[DFT-PBEsol] CsBH4 (F-43m), (001) surface, 14.4 Å film: IP = 6.36 eV
[r2SCAN+D3(BJ)-ATM] monoclinic ordered Mg0.4Zn0.6S (C2): E_form = -1.29 eV/atom
[DFT-PBEsol] hexagonal CrPt3 (P63/mmc): magnetization M = 0.58 μB/atom; vs measured: CrPt3 (Pm-3m): net moment 0.63 μB/atom (from the magnetisation, on an annealed alloy)
[DFT-HSE06] hexagonal La6PdIn2 (P-62m): atomic volume = 32.3 Å³ per atom
[DFT-HSE06] NaCl-type HfC, Na incorporated on the Hf sublattice (Na_Hf), 1 in 16: density of states N(E) averaged over approximately EF ± 0.4 eV = 0.210 states/eV per atom
[DFT-r2SCAN] triclinic CaAsSe3 (P1), I incorporated on the Se sublattice (I_Se) (site 4 of 6), 1 in 18 (remark: doubtful: the cell, or its vacuum, may be too small for this result): energy of substitution = 0.35 eV
[PET-MAD-S 1.6 (machine-learned potential)] hexagonal Ti6ZnTe2 (P-62m), neutral vacancy on the Ti sublattice (V_Ti) (11-fold site), 27-atom cell, from the pure elements: formation energy = 1.60 eV
[DFT-r2SCAN] InBiTe2 (R3m), Tl substituting for In, 1 in 7 (remark: doubtful): length of lattice vector c = 24.88 angstrom
[PET-MAD-S 1.6 (machine-learned potential)] orthorhombic Ag3PSe4 (Pmn21): E_form = -0.17 eV/atom
[DFT-r2SCAN] triclinic Ti2Ta4Nb (P-1), neutral Ta antisite on the Ti site (Ta_Ti), 35-atom cell, from the pure elements: formation energy = 0.01 eV
[DFT-HSE06] monoclinic BiGaO3 (P21/c), Mg incorporated on the Ga sublattice (Mg_Ga), 1 in 8: a = 7.402 angstrom, unit cell dimension b = 5.238 angstrom, length of lattice vector c = 8.020 angstrom, average nearest-neighbor distance at the 5-coordinate dopant site = 2.104 angstrom, relative change in volume per atom = -4.654 %
[HSE03+SOC] (010)-oriented monoclinic Cs2NaVO4 surface (P21/m), 15.3 Å film: E_vac − E_CBM = 1.23 eV